Highest zone-center phonon (calculated without LO-TO splitting): calculated and measured

CsGeCl3 (R3m)
- calculated, PBEsol: 168.8 cm⁻¹
- expt.: 237 cm⁻¹ (powder, unpolarised Raman)

Li2CuW2O8 (P-1)
- calculated, r2SCAN: 895 cm⁻¹
- expt.: 908 cm⁻¹ (powder, infrared absorption)

Ba2NiUO6 (Fm-3m)
- calculated, r2SCAN+U: 739 cm⁻¹
- expt.: 743 cm⁻¹ (powder, Raman)

Na3SbS3 (P213)
- calculated, r2SCAN: 349 cm⁻¹
- calculated, r2SCAN+rVV10: 350 cm⁻¹
- expt.: 334 cm⁻¹ (powder, FT-Raman)